First-principles data

Cs3Nb(O2)4 [I-42m] was studied in DFT-r2SCAN (remark: without LO-TO splitting), where its highest zone-center phonon frequency equals 908 cm-1. In experiments on it, the highest zone-centre phonon is 835 cm⁻¹ (powder, room-temperature Raman).
monoclinic NaAsS2 [Cc, monoclinic] was studied in r2SCAN+rVV10, where its density equals 2.93 g/cm³, its energy above competing phases equals -44 meV/atom and its cohesive energy equals 3.31 eV/atom. As measured, NaAsS2 (monoclinic, P21/c) has a density of 2.86 g/cm³ (directly measured density).